First-principles data

DFT-HSE06 run on MnIn2O4 (space group Fd-3m), +1.5% biaxial strain in the (001) plane, other dimensions held finished: net magnetization = 0.00 μ_B/atom
LDA (VWN) run on CuCoFe2 (space group P2/m) finished: net magnetization = 1.62 μ_B/atom
DFT (LDA) run on CuCrSeTe (space group P3m1), [0001] axis strained uniaxially by -1.6% finished: net magnetization = 0.76 μ_B/atom
DFT-PBE run on CrCoCl6, 2D slab finished: net magnetization = 0.38 μ_B/atom
r²SCAN+rVV10 run on WCrN2 (space group P-6m2), under biaxial strain of -1% in the (0001) plane finished: net magnetization = 0.42 μ_B/atom
DFT-PBEsol run on RuTaO4 (space group P2_1/c), [001] axis strained uniaxially by +1.2% finished: net magnetization = 0.10 μ_B/atom
DFT-PBEsol run on CsCl-type RhMn finished: net magnetization = 2.02 μ_B/atom
DFT (LDA) run on SnVTe4 (space group P-3m1) finished: net magnetization = 0.24 μ_B/atom
DFT-HSE06 run on Sr2TiRuO6 (space group I4/m) finished: net magnetization = 0.20 μ_B/atom
r²SCAN0 run on NiZnTi2O6 (space group R3), -3% uniaxial strain along [1-100] finished: net magnetization = 0.20 μ_B/atom
DFT-PBE run on HgMnS2 (space group P3m1), same cell size and shape as CdHgS2 finished: net magnetization = 1.25 μ_B/atom
r²SCAN+rVV10 run on VMo3S4Se4 (space group P3m1) finished: net magnetization = 0.08 μ_B/atom
PBE+D3(BJ) run on W2VTaS8 (space group Pmm2) finished: net magnetization = 0.11 μ_B/atom
DFT-PBE run on NbVO4 (space group Cmmm), under biaxial strain of +0.5% in the (100) plane finished: net magnetization = 0.32 μ_B/atom
DFT-PBE run on CuAsF4 (space group Cmmm), P = 12 GPa finished: net magnetization = 0.04 μ_B/atom
DFT-HSE06 run on barium iron tantalate (space group P4/mmm) finished: net magnetization = 0.50 μ_B/atom
rVV10 run on ReMoTe4 (space group P-6m2), P = 2 GPa finished: net magnetization = 0.09 μ_B/atom
DFT-PBE run on FeCuIr4Se8 (space group F-43m), -0.5% uniaxial strain along [001] (remark: not the ground state) finished: net magnetization = 0.29 μ_B/atom
DFT-PBE run on VMnP (space group P4/nmm), +1% biaxial strain in the (110) plane finished: net magnetization = 0.36 μ_B/atom
r²SCAN+rVV10 run on tetragonal MnCuAs finished: net magnetization = 0.00 μ_B/atom
HSE03 run on VHf3S8 (space group P-3m1), under biaxial strain of +2% in the (0001) plane finished: net magnetization = 0.08 μ_B/atom
DFT (LDA) run on Ni6PtMn (space group P4/mmm) finished: net magnetization = 0.85 μ_B/atom
DFT-PBEsol run on Ni2Fe3 (space group Fmmm), under biaxial strain of -0.5% in the (001) plane finished: net magnetization = 1.64 μ_B/atom; vs observed: unstrained Fe0.6Ni0.4 (alloy, Fm-3m): saturation moment per atom = 1.8 μB (experimental value quoted from Swartzendruber et al.)
DFT-PBE run on B2 MnNi (space group Pm-3m) (remark: not the ground state) finished: net magnetization = 0.00 μ_B/atom